Computed values

r2SCAN+D3(BJ)-ATM gives Be1 Se4 Zn3 in Pm an orientationally averaged electronic relative permittivity εr,∞ of 6.108 and a static refractive index n(0) averaged over directions of 2.471.

PBEsol gives F6 H3 In1 Tl2 in C2/m an orientationally averaged electronic relative permittivity εr,∞ of 2.602 and a static refractive index n(0) averaged over directions of 1.613.

PBEsol predicts that As1 Ga2 In2 P3 in C2 (remark: doubtful) has an orientationally averaged electronic relative permittivity εr,∞ of 11.92 and a static refractive index n(0) averaged over directions of 3.452.

PBEsol predicts that Ge1 P4 Sn1 Zn2 in I-4 (remark: doubtful) has an orientationally averaged electronic relative permittivity εr,∞ of 12.40 and a static refractive index n(0) averaged over directions of 3.521.

r2SCAN+D4 gives Mg2 S3 Se1 Zn2 in Pm an orientationally averaged electronic relative permittivity εr,∞ of 4.699 and a static refractive index n(0) averaged over directions of 2.168.

r²SCAN predicts that rock-salt CaO in Fm-3m has an orientationally averaged electronic relative permittivity εr,∞ of 3.522, a static refractive index n(0) averaged over directions of 1.877 and a ne − no of 0.000. Experimentally, it has an electronic permittivity of 3.28 (NaCl type) and a refractive index of 1.837 (at 600 nm).

PBEsol predicts that I6 Pb1 Tl1 Y1 in P312 has an orientationally averaged electronic relative permittivity εr,∞ of 5.219, a static refractive index n(0) averaged over directions of 2.284 and a ne − no of -0.109.

r²SCAN gives Ca2AsN3 in Cmc21 an orientationally averaged electronic relative permittivity εr,∞ of 4.589 and a static refractive index n(0) averaged over directions of 2.142.

LDA predicts that Ba1 C4 Mg1 in Cmmm has an orientationally averaged electronic relative permittivity εr,∞ of 3.582 and a static refractive index n(0) averaged over directions of 1.893.

PBEsol gives Br4 K2 Na1 Tl1 in Cmmm an orientationally averaged electronic relative permittivity εr,∞ of 3.252 and a static refractive index n(0) averaged over directions of 1.803.

PBEsol gives CdZn3Te4 in R3m (+3% uniaxial strain along [11-20]) (remark: doubtful) an orientationally averaged electronic relative permittivity εr,∞ of 9.221 and a static refractive index n(0) averaged over directions of 3.037.

PBEsol predicts that C3 Ca1 Mg1 in Pmn2_1 has an orientationally averaged electronic relative permittivity εr,∞ of 6.492 and a static refractive index n(0) averaged over directions of 2.548.